DFT results

MgHf3Ir2NiIn2 (No. 38) by PBEsol+DMFT => largest lasting moment of a d shell in the paramagnet 0.035 μB, largest instantaneous moment of a d shell 0.931 μB, mass enhancement of the quasiparticles 1.034
Ti4Se3S (No. 5) by HSE06 hybrid DFT => computed band gap 0.00 eV
C18H10F2N2O4 (No. 2) by DFT-LDA => volume 9.4 Å³/atom; vs experiment: volume = 10.92 Å³/atom (293 K, diffraction)
RbKCdO2 (I4mm), -3% biaxial strain in the (001) plane by DFT (PBEsol) => mean electron mass 0.67 m_e
WMoGeSi3 (No. 99), +1.5% isotropic strain within the (001) plane by DFT-LDA => density of states within about 0.2 eV of the Fermi level 0.111 states/eV per atom
In3Ga5Se5S3 (P3m1), at 2 GPa by AK13 => computed band gap 1.90 eV
yttrium uranium oxide YUO4 (No. 123) by MGGAC => net moment 0.17 μB/atom
indium gallium selenide In3GaSe4 (No. 160), +2% isotropic strain within the (0001) plane by DFT-LDA (remark: doubtful: the gap is so narrow that the bands may be crossed or inverted) => computed smallest direct gap 0.127 eV
Ag12In3Bi intermetallic (No. 229), [001] axis strained uniaxially by -1.2% by PET-OMAD-S (machine-learned potential) => energy relative to the unstrained cell 0.288 meV/atom, uniaxial stress, positive in tension -0.394 GPa
IrNTe (P21/c) by RS-DDH => computed band gap 1.10 eV
rubidium potassium copper arsenide RbK4CuAs2 (No. 166) by DFT (PBEsol) => shear modulus (Hill average) 7.37 GPa, Young's modulus (Hill average) 19.60 GPa, elastic constant C11 36.78 GPa, elastic constant C12 14.76 GPa, elastic constant C13 6.12 GPa
GaB4As3PSb (No. 1), 12 GPa by BLYP+D3(BJ) => computed smallest direct gap 1.955 eV
BeZnSi2As4 (No. 1) by MACE-MPA-0 (machine-learned potential) => energy of formation -0.20 eV/atom
Tl4AsP3S8Se8 (No. 5), in the unit cell of In4AsP3S8Se8 by r2SCAN meta-GGA => hole mass (harmonic mean over directions) 0.624 m_e
MnFe3Co2Ni2 (Amm2), at 15 GPa by r2SCAN meta-GGA => density of states within about 0.2 eV of the Fermi level 0.765 states/eV per atom, spin polarisation near the Fermi level -25.22 %, largest spin moment on one atom 2.924 μB
SnSi5C2 (Pmm2) by r2SCAN meta-GGA => density of states within about 0.2 eV of the Fermi level 0.241 states/eV per atom
R-Nb2O5, [001] axis strained uniaxially by +2.4% by HSE06 hybrid DFT => lattice constant a 12.75 Å, lattice constant b 3.806 Å, lattice constant c 4.062 Å, density 4.477 g/cm³, mean distance to the nearest neighbour 1.837 Å, shortest distance from Nb to its first shell of neighbours 1.749 Å; vs experiment: unstrained Nb2O5 (phase not stated): density = 4.55 g/cm³
zirconium platinum germanide ZrPtGe2 (No. 129), 2 GPa by r2SCAN meta-GGA => lattice constant a 3.866 Å, lattice constant c 9.170 Å, density 10.46 g/cm³, mean distance to the nearest neighbour 2.690 Å, shortest distance from Zr to its first shell of neighbours 2.818 Å, longest distance from Zr to its first shell of neighbours 3.103 Å
C4Se6 (P21/c), at 1 GPa by rVV10 => volume 21.1 Å³/atom
Al7PAs2Sb4 (No. 160), 2 GPa by r2SCAN meta-GGA => volume 25.5 Å³/atom
Ti2CrCN2 (No. 42), 8 GPa by DFT (PBEsol) => volume 8.9 Å³/atom
C2HgN2O2 (No. 64), 4.5 GPa by HSE06+D3 => computed band gap 4.88 eV; vs experiment: C2HgN2O2 (Cmce) at ambient pressure: optical gap = 4.4 eV (optical measurement)
Se (No. 166), 2 GPa by vdW-DF2 => volume 28.1 Å³/atom; vs experiment: Se (P21/c) at ambient pressure: volume = 28.47 Å³/atom (173 K, diffraction)
manganese germanide MnGe (No. 198), [001] axis strained uniaxially by -3% by DFT (PBEsol) => net moment 0.89 μB/atom; vs experiment: unstrained MnGe (cubic B20 (FeSi type), P213): saturation moment per atom = 1 μB (ceramic, high-field magnetisation)